DFT results

crystal	space group	system	functional	average volume per atom [Å3/atom]	observed
orthorhombic ordered KBr₀.₇₅Cl₀.₂₅	#44	-	MS0	43.6	-
tetragonal Li₄OBr₂	#139	uniaxial strain ε = +0.75% along [110]	LAK	15.4	-
Au2AgZn	Pm	-	LDA	15.8	-
tetragonal B₅N₂P₂As	#119	uniaxial strain ε = -2% along [001]	HSE06	9.4	-
orthorhombic Al₃GaSb₂Bi₂	#42	uniaxial strain ε = -3% along [010]	CAM-B3LYP+SOC	29.9	-
cubic Cu₄RhNb	#216	pressure: 3 GPa	r2SCAN+rVV10	12.4	-
tetragonal InAgAt₄	#82	+1.6% biaxial strain parallel to (001)	PET-MAD-S 1.6 (machine-learned potential)	43.1	-
hexagonal cadmium sulfide (CdS)	#186	-	MACE-MPA-0 (machine-learned potential)	26.3	CdS (F-43m): volume = 24.81 Å³/atom (diffraction)
tetragonal AlAuS₂	#84	-	MACE-MPA-0 (machine-learned potential)	27.9	-
monoclinic AsNS₂F₆	#12	pressure: 1 GPa	HSE06+D3(BJ)	15.1	-
tetragonal Cd₂Rb₂F₄BrCl	#107	-	r²SCAN	23.6	-
In4N2PAs	I-42m	-	PBEsol	20.5	-